DFT results

zinc-blende GaAs (F-43m), (110) surface, 4.1 Å film by DFT-PBE -> electron affinity (EA) 3.73 eV; vs measured: electron affinity = 4.07 eV (single crystal, (110) face, photoelectric threshold minus gap)
hexagonal CdTe, (10-10)-oriented surface, 7.9 Å thin film by PW91 -> electron affinity (EA) 3.95 eV; vs measured: CdTe (F-43m): electron affinity = 4.28 eV
BiSbSe2Te (R-3m), sheet, 2 layers by PBEsol+D3 -> electron affinity (EA) 4.85 eV
chalcopyrite CdGeAs2, (110)-oriented surface, 4.2 Å thin film by DFT-PBEsol -> electron affinity (EA) 4.38 eV
trigonal SiH (P-3m1, trigonal), isolated sheet, 1L by DFT (LDA) -> electron affinity (EA) 3.16 eV
α-quartz SiO2 (P3121), (0001) surface, 7.4 Å film by DFT-PBEsol -> electron affinity (EA) 4.93 eV; vs measured: SiO2 (phase not stated): electron affinity = 0.9 eV
CaMg2Cl6, isolated sheet by PBE+D3(BJ) -> electron affinity (EA) 2.64 eV
monoclinic Pt4SSe7 (Pm, monoclinic), isolated sheet, 1L by PBE+D3(BJ) (remark: doubtful) -> electron affinity (EA) 4.24 eV
Sn2GeS2Se4, isolated sheet by PBE+D3(BJ) (remark: doubtful) -> electron affinity (EA) 5.29 eV
corundum-type In2S3, (0001)-oriented surface, 5.9 Å thin film by PBE0@PBE -> electron affinity (EA) 3.88 eV
monoclinic Mg2STe (Cm, monoclinic), (010)-oriented surface, 4.3 Å thin film by PW91 -> electron affinity (EA) 3.00 eV
reidite (ZrSiO4) (I41/a), (001) surface, 7.8 Å film by DFT-PBE -> electron affinity (EA) 3.26 eV